When ordered In0.4Ga0.2Al0.4As (I-4m2, #119) is calculated with DFT-r2SCAN, the computed direct band gap is 0.996 eV. When CaRhCu4 (F-43m, #216) is calculated with vdW-DF3-opt2, the density of states N(E) averaged over approximately EF ± 0.2 eV is 0.403 states/eV per atom. We ran DFT-r2SCAN on Nb2CN (P3m1, #156) and found that its mass density is 6.447 g/cm3, its average nearest-neighbor distance ⟨dNN⟩ is 2.030 angstrom, its unit cell dimension a is 3.294 angstrom, its unit-cell edge length c is 5.806 angstrom and its mean bond length between the Nb site and its 4 nearest neighbours is 2.077 angstrom. When CdGa2O4 (P-42m) is calculated with DFT-PBEsol, the lowest Γ-point phonon frequency excluding acoustic modes (imaginary reported as negative) is 84.63 1/cm. When magnesium metasilicate (MgSiO3) (R32, #155) (under an applied pressure of 8 GPa) is calculated with DFT-HSE06, the computed direct band gap is 7.811 eV. Measurements on MgSiO3 (enstatite, Pbca) at ambient pressure find a band gap of 8.8 eV (300 K, normal-incidence specular reflectance). We ran DFT-PBEsol on KO3 (P21) and found that its E_f is -0.64 eV per atom. In the lab, KO3 (I4/mcm) shows a formation enthalpy of -260.2 kJ/mol, or -0.6742 eV/atom (298 K). When Ta2Co (I4/mcm, #140) is calculated with DFT-r2SCAN, the density of states N(E) averaged over approximately EF ± 0.2 eV is 0.836 states/eV per atom, the orientationally averaged unscreened plasma frequency is 3.706 eV, the intraband plasma frequency ωp (E ∥ ab) is 3.769 eV, the c-axis Drude plasma frequency is 3.577 eV, the bulk resistivity × MFP, directional mean is 12.30 10⁻¹⁶ Ω m² and the basal-plane ρλ is 12.15 10⁻¹⁶ Ω m². We ran SevenNet-l3i5 (machine-learned potential) on Rh4Ga3Ge (P4/mmm, #123) and found that its bulk modulus is 175 GPa. We ran DFT-PBEsol on IrPd (P4/mmm) and found that its intrinsic resistivity at 300 K is 7.9 μΩ-cm. We ran DFT-r2SCAN on In5AlP4As2 (P3m1) (+0.8% biaxial strain in the (0001) plane) and found that its lowest Γ-point phonon frequency excluding acoustic modes (imaginary reported as negative) is 33.43 1/cm. We ran DFT-r2SCAN on C40 CrSi2 (P6222) (-2.4% uniaxial strain along [0001]) and found that its volume is 11.4 Å³ per atom. In the lab, unstrained CrSi2 (P6422) shows a volume of 12.02 Å³/atom (diffraction). We ran DFT-r2SCAN on MnSbO2I (P2_1/m, #11) (remark: not the ground state; without LO-TO splitting) and found that its highest optical phonon frequency at Γ is 573 1/cm. When Li3In (Fm-3m, #225) (under an applied pressure of 3 GPa) is calculated with PET-OMAD-S (machine-learned potential), the volume is 16.1 Å³ per atom. When Ba3La (Pmm2, #25) is calculated with DFT-PBEsol (remark: doubtful), the Fermi-surface average of vF is 1.999 10⁵ m/s. We ran DFT-r2SCAN on Sc2O2Te (P-3m1) and found that its E_f is -2.96 eV per atom. We ran DFT-r2SCAN on LaIrZn (P-6m2, #187) (remark: without LO-TO splitting) and found that its highest optical phonon frequency at Γ is 215 1/cm. When ordered GeS0.375Se0.5Te0.125 (R3m, #160) is calculated with PET-MAD-S 1.6 (machine-learned potential), the lowest Γ-point phonon frequency excluding acoustic modes (imaginary reported as negative) is 27.24 1/cm. We ran MACE-MPA-0 (machine-learned potential) on Rh3PtAl4 (Pmmm, #47) (under an applied pressure of 6 GPa) and found that its lowest Γ-point phonon frequency excluding acoustic modes (imaginary reported as negative) is 85.49 1/cm. We ran optB86b-vdW on ordered BeHgS0.5Te1.5 (Pmm2, #25) (ε_biax = -1% in the (001) plane) (remark: doubtful: the gap is so narrow that the bands may be crossed or inverted) and found that its computed direct band gap is 0.089 eV. When Na2SrSiO4 (I-42m, #121) is calculated with SevenNet-l3i5 (machine-learned potential), the E_f is -2.44 eV per atom. When magnesium selenate (MgSeO4) (I-4, #82) is calculated with DFT (LDA), the volume is 17.6 Å³ per atom. We ran HSE06+D3(BJ) on magnesium telluride (MgTe) (R-3m, #166) (ε_biax = +1% in the (0001) plane) and found that its computed E_gap is 2.43 eV. Measurements on unstrained MgTe (zincblende, F-43m) find a band gap of 3.4 eV (direct, low temperature). We ran optB88-vdW on ordered WS0.5Te0.5Se (Cm, #8) and found that its volume is 22.1 Å³ per atom. When Au3AgBi2 (I4/mmm, #139) is calculated with HSE12s, the density of states N(E) averaged over approximately EF ± 0.2 eV is 0.344 states/eV per atom. When Cd2Zn3S2Se3 (R3m) is calculated with Stillinger-Weber (force field), the bulk modulus is 67 GPa. When Li2BaP2 (I4/mmm, #139) is calculated with DFT-PBEsol, the E_f is -0.88 eV per atom. When ScZn2 (Imma, #74) (lattice fixed to that of TmZn2) is calculated with DFT-r2SCAN, the computed E_gap is 0.00 eV. When hexagonal Pd2Ge (P-62m, #189) (ε_biax = +3% in the (0001) plane) is calculated with DFT-HSE06, the density of states N(E) averaged over approximately EF ± 0.2 eV is 0.191 states/eV per atom, the strain energy Es is 8.448 meV per atom and the average in-plane normal stress (+ tensile, − compressive) is 2.528 GPa. When K2ZnSe2 (Ibam, #72) is calculated with DFT-HSE06, the volume is 29.9 Å³ per atom. When ordered Sn0.5Ge1.5SiN4 (R-3m, #166) is calculated with DFT-r2SCAN, the lowest Γ-point phonon frequency excluding acoustic modes (imaginary reported as negative) is 122.9 1/cm, the orientation-averaged phonon thermal conductivity at room temperature is 30.42 W m-1 K-1, the lattice thermal conductivity κ⊥ (normal to c) at room temperature is 30.03 W m-1 K-1, the κL,c(300 K) is 31.22 W m-1 K-1 and the average κL at room temperature (isotopically pure) is 31.82 W m-1 K-1. We ran DFT-r2SCAN on Cs2H2S (C2/c, #15) and found that its me* is 0.51 m₀. When In7P6Sb (R3m, #160) is calculated with SevenNet-l3i5 (machine-learned potential) (remark: without LO-TO splitting), the highest optical phonon frequency at Γ is 333 1/cm.